Calculated properties

At the MACE-MPA-0 (machine-learned potential) level, Hf$_{2}$VN$_{3}$ in P2/m, #10 (biaxial ε$_{∥}$ = +2.4%, (001) plane) shows a cell volume per atom of 11.2 Å³/atom. According to DFT-PBE, GaAlBN$_{3}$ in P3m1, #156 (pressure: 6 GPa) has a cell volume per atom of 9.2 Å³/atom. In experiments on unstrained Ba2LaNbO6 (C2/m), the volume is 16.10 Å³/atom (diffraction). At the DFT-PBEsol level, Ba$_{2}$LaNbO$_{6}$ in C2/m, #12 (biaxial ε$_{∥}$ = -2.4%, (001) plane) shows a cell volume per atom of 15.5 Å³/atom. At the DFT-PBE level, HfZrN$_{2}$ in P$\bar{6}$m2, #187 (biaxial ε$_{∥}$ = +3%, (0001) plane) shows a cell volume per atom of 12.5 Å³/atom.